DFT results

HSE06+D3 predicts that Ga3AlTeSe3 in P3m1 (at 2 gigapascals) has a volume of 24.7 Å^3/atom.
r2SCAN gives strontium zirconium oxide in Pnma (+2% isotropic strain within the (100) plane) a volume of 14.2 Å^3/atom. As measured, unstrained SrZrO3 (Pnma) has a volume of 13.79 Å³/atom (diffraction).
PET-OMat-S (machine-learned potential) predicts that Pb2FeNbO6 in Fm-3m (remark: not the ground state) has a volume of 12.7 Å^3/atom.
r2SCAN predicts that intermetallic Mo2CuCo5 in Amm2 (remark: doubtful: a missing or small moment may come from starting with too little spin, or none) has a volume of 11.4 Å^3/atom.
r2SCAN gives the zirconium rhodium boride ZrRh3B in Pm-3m a volume of 13.9 Å^3/atom.
r2SCAN gives stannite Cu2CdGeSe4 in I-42m a volume of 23.1 Å^3/atom.
PET-OMat-S (machine-learned potential) gives intermetallic ZrIr7 in Fm-3m (-1% uniaxial strain parallel to [110]) a volume of 15.0 Å^3/atom.
PBEsol predicts that intermetallic Ti4NbMo3Fe4 in P2/m (at 8 gigapascals) has a volume of 13.8 Å^3/atom.
PBEsol predicts that intermetallic PdIr6Sn4 in P3m1 has a volume of 17.0 Å^3/atom.
vdW-DF predicts that TeAsI in P3m1 has a volume of 36.5 Å^3/atom.
HSE06+D3 predicts that thiocarbamide in P21/c (at 8 gigapascals) has a volume of 8.9 Å^3/atom. Experiment gives CH4N2S (P21/c) at ambient pressure a volume of 11.88 Å³/atom (diffraction).
PBEsol gives Co3Al4 in I4/mmm a volume of 12.3 Å^3/atom.
PBEsol predicts that BiP in Pnma (at 0.5 GPa) has a volume of 23.9 Å^3/atom.
PET-MAD-S 1.6 (machine-learned potential) predicts that the tin silicide Sn3Si in Imm2 has a volume of 31.2 Å^3/atom.
PBEsol predicts that AgAuGeO2 in C2/c has a volume of 15.4 Å^3/atom.
r2SCAN gives SnIn2GeP4 in Fmm2 a volume of 24.0 Å^3/atom.
optPBE-vdW predicts that Zr2RhNiCu2In2 in P-4m2 has a volume of 16.8 Å^3/atom.
GFN1-xTB (tight binding) predicts that ZrNbSe4 in P2/m (+1.5% uniaxial strain along [001]) (remark: doubtful: it relaxed to a cell whose proportions differ from the given one's by over 8%) has a volume of 20.9 Å^3/atom.
HSEsol predicts that niobium metal in Fd-3m has a volume of 18.1 Å^3/atom. Measurements on Nb (Im-3m) find a volume of 17.98 Å³/atom (diffraction).
MACE-MPA-0 (machine-learned potential) predicts that the hafnium niobium molybdenum nitride HfNbMo2N4 in P-3m1 has a volume of 10.7 Å^3/atom.
PBEsol predicts that intermetallic Hf4FeZn3 in P4/mmm (magnetic moments reversed on every other (001) plane) has a volume of 16.7 Å^3/atom.
MACE-MPA-0+D3(BJ) (machine-learned potential) predicts that Hf2Zr2S7Se in P3m1 (+1% uniaxial strain parallel to [0001]) has a volume of 22.4 Å^3/atom.
r2SCAN predicts that the cesium praseodymium sulfide CsPrS2 in R-3m (at 1 gigapascals) has a volume of 30.9 Å^3/atom.
SG4 gives the gold vanadium telluride AuVTe2 in R-3m (at 15 gigapascals) a volume of 19.3 Å^3/atom.
PBEsol predicts that Lu3AlO6 in R3 (at 9 GPa) has a volume of 11.4 Å^3/atom.
PBEsol predicts that intermetallic Mg2Ag3Cd3 in P-6m2 (+1.6% uniaxial strain parallel to [1-100]) has a volume of 18.5 Å^3/atom.
PBEsol predicts that Zr2SbP in P63/mmc has a volume of 20.5 Å^3/atom.
BEEF-vdW gives NbAs2 in C2/m (-1.2% biaxial strain in the (001) plane) a volume of 18.2 Å^3/atom. As measured, unstrained NbAs2 (C2/m) has a volume of 18.01 Å³/atom (295 K, diffraction).
PBEsol gives Eu2MgZnAl6 in C222 (+3% biaxial strain in the (100) plane) a volume of 21.7 Å^3/atom.
r2SCAN gives CrV2CN2 in Fmmm (+1% isotropic strain within the (001) plane) (remark: doubtful) a volume of 9.0 Å^3/atom.
PBEsol predicts that intermetallic PdNiSn2 in P4mm has a volume of 17.5 Å^3/atom.
PBEsol predicts that MgCdB4 in Fmmm has a volume of 10.1 Å^3/atom.